| Formula | Space group | System | Functional | Remark | Volume [Å³/atom] | measured |
|---|---|---|---|---|---|---|
| Ge9Si | I-4 | - | DFT-HSE06 | - | 22.6 | - |
| ordered GaP₀.₂As₀.₈ | No. 166 | - | PET-OMAD-S (machine-learned potential) | - | 18.2 | - |
| titanium(III) oxide (Ti₂O₃) | No. 206 | - | vdW-DF-C09 | - | 10.5 | Ti2O3 (R-3c): volume = 10.53 Å³/atom (diffraction) |
| In₄AlP₂Sb₃ | No. 44 | - | SOGGA | - | 29.2 | - |
| Zr2MnIr2CuAl2 | Fmm2 | - | DFT-r2SCAN | - | 15.2 | - |
| bcc iron | No. 229 | biaxially strained by +3% in the (110) plane | EAM (force field) | - | 12.1 | unstrained Fe (Im-3m): volume = 11.64 Å³/atom (10 K, diffraction) |
| InB₃N₃P | No. 38 | pressure: 4 GPa | GFN1-xTB (tight binding) | doubtful: it relaxed to a cell whose proportions differ from the given one's by over 8% | 13.8 | - |
| niobium (Nb) | No. 227 | - | DFT-HSE06 | - | 18.4 | Nb (Im-3m): volume = 17.98 Å³/atom (diffraction) |
| La₂Pt₈NiPd | No. 191 | - | DFT-r2SCAN | - | 18.2 | - |
| CaGaSn₄ | No. 71 | - | DFT-PBEsol | - | 25.6 | - |
| GaAl3N4 | P-43m | - | DFT (LDA) | - | 10.6 | - |
| Rb₄AuI₂Cl | No. 2 | - | DFT-r2SCAN | - | 45.2 | - |
| Mg3La3NiPd2 | P-62m | +1% biaxial strain in the (10-10) plane | DFT-HSE06 | - | 23.8 | - |
| AgSnSb | No. 156 | - | LAK | - | 28.9 | - |
| GeIn4STe6 | P-3m1 | - | r2SCAN+rVV10 | - | 29.5 | - |
| Cr₃NiP₄ | No. 2 | - | DFT-PBEsol | not the ground state | 11.9 | - |